DFT results

In the lab, AuSn4 (Aea2) shows a volume of 24.84 Å³/atom (diffraction). Within DFT-PBE, η-AuSn₄ (space group No. 68) is found to have a cell volume per atom of 26.3 A^3/atom. In experiments on LuH2 (Fm-3m), the formation enthalpy is -49.5 kcal/mol (from dissociation pressures). fluorite-type LuH2 (space group Fm-3m) was studied in DFT-HSE06, where its formation energy per atom equals -0.72 eV per atom.